Simulation summary

[MACE-MPA-0 (machine-learned potential)] Ti2PbSrO6 (I4mm, No. 107): C11 = 279.9 GPa, C12 = 75.43 GPa, C13 = 71.92 GPa, C33 = 79.41 GPa, C44 = -2.84 GPa
[revPBE] Sn2Ge2SeTe3 (Cm, No. 8) (remark: doubtful): effective mass of electrons = 0.26 m0
[DFT (PBEsol)] Ti2HfSiO8 (Pm, No. 6), -1.5% axial strain in the [010] direction: volume per atom = 10.2 Å³ per atom
[GW (G0W0@PBE)] cubic TiSrO3 (Pm-3m, No. 221), at 1.5 GPa: theoretical lowest direct band-gap energy E_dir = 3.696 eV [expt.: TiSrO3 (perovskite, Pm-3m) at ambient pressure: smallest direct gap = 3.75 eV (ellipsometry)]
[PET-OMAD-S (machine-learned potential)] VTaN2 (P3m1, No. 156) (remark: without LO-TO splitting): maximum zone-center phonon frequency (no LO-TO splitting) = 672 cm-1
[MACE-MPA-0 (machine-learned potential)] Ga2AlSb3 (P3m1): C44 = 22.11 GPa
[PET-OMat-S (machine-learned potential)] PtRuS4 (Cmmm, No. 65), at 6 GPa: volume per atom = 17.4 Å³ per atom
[GW (G0W0@PBE)] SiO2 (P42/mnm, No. 136), constrained to the GeO2 lattice: theoretical lowest direct band-gap energy E_dir = 4.292 eV
[HSE06@PBE] Cs2SeBr6 (Fm-3m, No. 225): theoretical energy band gap = 2.53 eV
[vdW-DF-C09] baddeleyite-type TiO2 (P21/c, No. 14): volume per atom = 9.6 Å³ per atom [expt.: volume = 8.68 Å³/atom (diffraction)]
[DFT (PBE)] ScInN2 (Pmmn): theoretical lowest direct band-gap energy E_dir = 1.874 eV
[DFT (PBE)] GaTe, nanosheet, uniaxially strained in-plane by +6%, normal to a shortest lattice vector: theoretical lowest direct band-gap energy E_dir = 1.180 eV
[HSE06@PBE] KLiNb2O6 (R3), on the lattice of LiAgNb2O6: theoretical lowest direct band-gap energy E_dir = 5.695 eV
[rev-vdW-DF2] MgSnSSe (P-6m2): volume per atom = 31.2 Å³ per atom
[BLYP] auricupride (Cu3Au), +1.6% biaxial strain parallel to (001): density of states within about 0.2 eV of the Fermi energy = 0.288 states/eV per atom, elastic strain energy = 1.792 meV/atom, average in-plane stress (σxx + σyy)/2 (tensile > 0) = 1.305 GPa
[DFT (PBEsol)] 3C-SiC (F-43m): Poisson's ratio (Voigt–Reuss–Hill average) = 0.169, empirical Vickers hardness estimate = 28.36 GPa, polycrystalline longitudinal sound velocity = 12.10 km/s, aggregate shear-wave velocity VS = 7.631 km/s, Debye characteristic temperature from elastic data = 1148 K [expt.: Poisson's ratio = 0.14 (3C (β)), microindentation hardness = 25.5 GPa (β), longitudinal speed of sound = 11.2 km/s (cubic), Debye temperature = 1200 K (3C, quoted as acoustic-phonon Debye temperature, approximate); SiC (phase not stated): transverse speed of sound = 7640 m/s (ceramic, density 3.1 g/cm3, acoustic microscopy pulse echo)]